r²SCAN gives Na$_4$Al$_3$Ge$_3$O$_{12}$I in P-43n a formation energy per atom of -2.4 eV atom⁻¹. r²SCAN+rVV10 gives the KCu$_3$O$_2$(0001) surface in P-3m1 (remark: may be polar) a surface energy σ of 0.7 J m-2. r²SCAN+rVV10 gives ordered Ga$_{0.5}$Al$_{0.5}$SiAs in P6$_3$mc a hole effective mass in the heaviest direction of 0.67 m_e, an energy separation between the highest and second-highest valence bands at the VBM k-point of 0.00 eV, a minimum splitting between the top two valence bands near the VBM of 0.00 eV and an energy separation between the VBM and the opposite-spin valence band edge of 0.00 eV. r²SCAN gives the Pb$_4$Sn$_2$VSbO$_{13}$(110) surface in P2$_1$ a surface energy σ of 0.9 J m-2. HSE06 gives LaNb$_7$O$_{19}$ in P1 a net magnetization of 0.0 μ_B/atom. r²SCAN+rVV10 predicts that the NOF$_3$(111) surface in P2$_1$/c has a surface energy σ of 0.1 J m-2. HSE06 gives CuBe$_2$BS$_4$ in P-42m a highest principal lattice thermal conductivity at 300 K from the Peierls–Boltzmann equation with the HSE06 hybrid functional of 21.14 W/(m K). r²SCAN+rVV10 gives CsRbMgCd$_2$Te$_4$ in P2$_1$2$_1$2$_1$ a G of 5 GPa and an elastic modulus (E) of 15 GPa. r²SCAN, from the optical spectrum gives Rb$_3$Ag in P2$_1$/m (wavelength: 633, thickness: 10) a ħω_p (Drude) of 2.57 eV. OFR2 gives Fe$_3$Sn in P6$_3$/mmc an average volume per atom of 14 Å^3/atom. When Fe3Sn (P63/mmc) is measured, the volume is 13.98 Å³/atom (diffraction). r²SCAN predicts that a (201)-oriented DyMgB4 surface in #65 has a surface energy σ of 2.1 J m-2. HSEsol predicts that MgCd3Si4As8 in P1 has a calculated bandgap of 1.8 eV.